BaAg2TiTeS2Se (P1) was studied in HSE06 hybrid DFT (remark: doubtful: it includes the strain energy of another functional's geometry), where its formation energy per atom equals -1.07 eV/atom.
monoclinic GaSeBr7 (No. 7) (+2% uniaxial strain parallel to [100]) was studied in rev-vdW-DF2, where its V/N equals 33.5 A^3/atom. Experimentally, unstrained GaSeBr7 (Pc) has a volume of 33.69 Å³/atom (208 K, diffraction).
tetragonal TiSeS (No. 115) was studied in rev-vdW-DF2, where its B_0 equals 21 GPa.
Within DFT-LDA, cubic CO2 (No. 225) is found to have a density of states within about 0.2 eV of the Fermi energy of 0.584 states/eV per atom, a mean magnitude of the group velocity on the Fermi surface of 4.242 10⁵ m/s and an energy relative to the Pa-3 phase of 3404 meV per atom.
cubic ZrPbO3 was studied in DFT-LDA, where its V/N equals 13.9 A^3/atom. In the lab, ZrPbO3 (Pbam) shows a volume of 14.25 Å³/atom (300 K, diffraction).
trigonal ordered BaCl1.5Br0.5 (No. 164) was studied in SCAN0, where its calculated band gap equals 5.97 eV.
Within HSE06+D3(BJ), monoclinic C6H8N2O3 (No. 15) (external pressure of 6 GPa) is found to have a calculated band gap of 4.28 eV.
tetragonal Mo4Cr7HfV2Ta2 (No. 121) was studied in DFT (PBEsol), where its V/N equals 13.8 A^3/atom.
Within SG4, Y4SeTe5 (C2/m) (-1.2% biaxial strain in the (010) plane) is found to have a density of states within about 0.2 eV of the Fermi energy of 0.160 states/eV per atom.
Within GAM, monoclinic PbCs3Sb3 (No. 8) is found to have a calculated band gap of 0.00 eV.
monoclinic C10H10O2S2 (No. 15) (biaxial ε_∥ = -0.75%, (010) plane) was studied in HSE06+D3, where its calculated minimum vertical band gap equals 4.777 eV, its E_strain equals 0.219 meV per atom and its average in-plane normal stress (+ tensile, − compressive) equals -0.227 GPa.
Within HSE06 hybrid DFT, tetragonal MnAg2Sr2O2Se2 (No. 139) is found to have a calculated band gap of 0.00 eV.
Within HSE06+D3(BJ), triclinic C9H6FeO8 (No. 2) (external pressure of 0.5 GPa) is found to have a calculated band gap of 3.66 eV.
ScAuAl (P-62c) (-1.6% biaxial strain in the (10-10) plane) was studied in SG4, where its V/N equals 17.8 A^3/atom.
orthorhombic Ni2Mn3Cr (No. 38) (external pressure of 4 GPa) was studied in r2SCAN meta-GGA, where its density of states within about 0.2 eV of the Fermi energy equals 1.224 states/eV per atom.
orthorhombic AlNi5 (No. 59) was studied in WC, where its magnetic moment per atom equals 0.13 Bohr magnetons per atom.
monoclinic GaIn2As3 (No. 12) was studied in r2SCAN-L, where its calculated band gap equals 0.00 eV.
SrMgPF (P4/nmm) was studied in r2SCAN+rVV10, where its formation energy per atom equals -2.32 eV/atom.
Within EAM (force field), tetragonal Cu8Pt (No. 139) is found to have a modulus of rigidity (Hill average) of 56.43 GPa, a Hill Young's modulus E_H of 147.9 GPa, an elastic constant C11 of 227.8 GPa, an elastic constant C12 of 51.16 GPa, an elastic constant C13 of 110.4 GPa and an elastic constant C33 of 168.2 GPa.
Within WC, cubic ordered Ba0.25Ca0.75O (No. 221) (at the lattice parameters of SrCa3O4) is found to have a B_0 of 147 GPa.
Within OFR2, rhombohedral Ga4N2PSb (No. 160) is found to have a calculated band gap of 0.00 eV.
Within r2SCAN meta-GGA, Sc4Mn2Fe2Si3Ge (Pm) (-1.5% biaxial strain in the (010) plane) is found to have a V/N of 16.1 A^3/atom.
Within DFT (PBEsol), trigonal Mn4VTi (No. 164) is found to have a lowest optical phonon frequency at Γ (imaginary shown as negative) of 118.3 cm⁻¹.
Within SevenNet-l3i5 (machine-learned potential), orthorhombic Ga2InPdLa (No. 44) (biaxial ε_∥ = +4.5%, (100) plane) is found to have an E_strain of 20.72 meV per atom and an average in-plane normal stress (+ tensile, − compressive) of 3.254 GPa.